{"compound": "rhombohedral Al2OSe2", "space_group": "R-3m", "method": "rev-vdW-DF2", "density ρ [g/cm³]": 3.43, "formation energy with respect to competing phases [meV per atom]": 109}
{"compound": "monoclinic KNbTe2(110) surface", "space_group": "Cm", "method": "r2SCAN+rVV10", "remark": "may be polar", "specific surface energy [J/m2]": 0.47}
{"compound": "rhombohedral Y6WO12", "space_group": "R-3", "method": "r2SCAN+rVV10", "density ρ [g/cm³]": 5.94, "formation energy with respect to competing phases [meV per atom]": -10, "energy of cohesion [eV/atom]": 7.29, "experimental value": "Y6WO12 (Fm-3m): density 6 g/cm³"}
{"compound": "cubic Sr3Bi2Si3S12", "space_group": "Ia-3d", "method": "r2SCAN+rVV10", "formation energy [eV/atom]": -1.20}
{"compound": "tetragonal Ti2Fe4BeAl", "space_group": "P4/mmm", "method": "r²SCAN", "rigidity modulus [GPa]": 34, "E [GPa]": 92}
{"compound": "AlV2O4", "space_group": "R-3m", "system": "pH: 7", "method": "a Pourbaix diagram (r2SCAN, with tabulated energies of ions and oxides)", "ΔG_pbx (pH 7, 1.23 V) [eV/atom]": 0.74, "mole fraction of constituent elements other than O and H leached or evolved as gas at 1.23 V, pH 7 [%]": 50, "V(O-containing solid products)/V(parent) at pH 7, E = 1.23 V": 1.0}
{"compound": "monoclinic Ca2CdO3", "space_group": "C2/m", "method": "HSE", "calculated minimum vertical gap between the valence and conduction bands [eV]": 4.27}
{"compound": "tetragonal LiZn3InS5", "space_group": "I-4", "method": "r2SCAN+rVV10", "rigidity modulus [GPa]": 27, "E [GPa]": 70}
{"compound": "tetragonal CuMnSe2(100) surface", "space_group": "I-42d", "method": "r²SCAN", "specific surface energy [J/m2]": 0.49}
{"compound": "Ba4CaTeO8", "space_group": "Cmmm", "method": "r2SCAN+rVV10", "total magnetic moment per atom [μB per atom]": 0.00}
{"compound": "tetragonal Au4Hg2Cd3", "space_group": "I4/mmm", "method": "r²SCAN", "rigidity modulus [GPa]": 4, "E [GPa]": 12}
{"compound": "tavorite iron(III) sulfate fluoride", "space_group": "C2/c", "method": "HSE", "total magnetic moment per atom [μB per atom]": 0.00}
{"compound": "orthorhombic Ta9W6TlIn2", "space_group": "Pmmn", "method": "r²SCAN", "formation energy [eV/atom]": -0.05}
{"compound": "tetragonal LiBaSr6Zn2Ti2N9", "space_group": "P4/nmm", "method": "r²SCAN", "density ρ [g/cm³]": 4.59, "formation energy with respect to competing phases [meV per atom]": 73, "energy of cohesion [eV/atom]": 4.30, "DOS at the Fermi level [per eV per atom]": 0.10}
{"compound": "tetragonal CoPt4", "space_group": "I4/mmm", "method": "r²SCAN", "bulk modulus [GPa]": 254}
{"compound": "tetragonal Ti2GeO6", "space_group": "I41/amd", "method": "HSEsol", "total magnetic moment per atom [μB per atom]": 0.00}
{"compound": "trigonal ZrAl4C4", "space_group": "P-3m1", "system": "neutral C-site vacancy", "method": "r²SCAN", "vacancy-induced change in total magnetic moment [μB]": 0.00}
{"compound": "hexagonal LaTaNi2Si2", "space_group": "P-6m2", "method": "r²SCAN", "formation energy with respect to competing phases [meV per atom]": 16, "DOS at the Fermi level [per eV per atom]": 0.38}
{"compound": "tetragonal Ac2Pd2Pb", "space_group": "P4/mbm", "method": "r²SCAN", "density ρ [g/cm³]": 10.50, "formation energy with respect to competing phases [meV per atom]": -36, "energy of cohesion [eV/atom]": 4.48, "DOS at the Fermi level [per eV per atom]": 0.52}
{"compound": "hexagonal ZrVZn4", "space_group": "P63mc", "method": "r²SCAN", "formation energy [eV/atom]": -0.27}
{"compound": "orthorhombic Ta2Mn2SiP", "space_group": "Pmc21", "method": "r2SCAN+rVV10", "calculated bandgap energy [eV]": 0.00}
{"compound": "trigonal RbPa2P3", "space_group": "P-3m1", "method": "r²SCAN", "remark": "the magnetic order is undecided", "total magnetic moment per atom [μB per atom]": 0.04}
{"compound": "tetragonal Ti4Nb2WSb", "space_group": "I4/mmm", "method": "r²SCAN", "cell volume per atom [Å3/atom]": 17.3}
{"compound": "monoclinic Tl2Ag5In5(SO4)12", "space_group": "P2/m", "method": "HSE", "formation energy [eV/atom]": -1.33}